{"compound": "AcAgSn", "space_group": "P6₃/mmc", "method": "linear response in r2SCAN", "electron-phonon coupling constant λ (r2SCAN)": 0.11}
{"compound": "LuRhH6", "space_group": "F-43m", "method": "DFT (r2SCAN)", "mean atomic volume [Å3/atom]": 9.3}
{"compound": "ScZrCu₂", "space_group": "Fm3̄m", "method": "DFT (r2SCAN)", "E_form [eV atom⁻¹]": -0.17}
{"compound": "BeP₂O₄F₄", "space_group": "C2/c", "method": "hybrid DFT (HSE06)", "calculated smallest direct gap [eV]": 8.32}
{"compound": "Cs₃Ag₃Sb₂", "space_group": "R3̄m", "system": "temperature: 600, carriers: holes, doping: 19", "method": "phonons at Γ and the response to a field (r2SCAN+rVV10)", "DC dielectric constant specified in the AMSET settings": 11.1, "effective polar optical phonon energy [meV]": 8}
{"compound": "NiFe2TiO6", "space_group": "R3", "method": "r2SCAN+U", "net magnetization [Bohr magnetons per atom]": 0.20}
{"compound": "HoZrO₃", "space_group": "Pnma", "method": "DFT (r2SCAN)", "E_form [eV atom⁻¹]": -3.48}
{"compound": "ScNi₂Si₃", "space_group": "I4/mmm", "method": "DFT (r2SCAN)", "mean absorption cross section per unit volume of a small sphere in water at wavelengths from 700 to 1350 nm [μm² per μm³]": 6.7, "mean absorption cross section per unit volume of a small sphere in water at wavelengths from 400 to 700 nm [μm² per μm³]": 13.2}
{"compound": "InGa₂Se₃", "space_group": "P1", "method": "r2SCAN+rVV10", "larger of the average electron and hole effective masses [mₑ]": 0.36}
{"compound": "Ta₃C₂N", "space_group": "R3̄m", "method": "DFT (r2SCAN)", "E_form [eV atom⁻¹]": -0.87}
{"compound": "cubic ZrOS", "method": "DFT (r2SCAN)", "mean atomic volume [Å3/atom]": 15.6, "measured": "volume = 15.40 Å³/atom (diffraction)"}
{"compound": "Li₂Bi₂SiTe₅", "space_group": "P1", "method": "hybrid DFT (HSE06)", "calculated E_g [eV]": 0.27}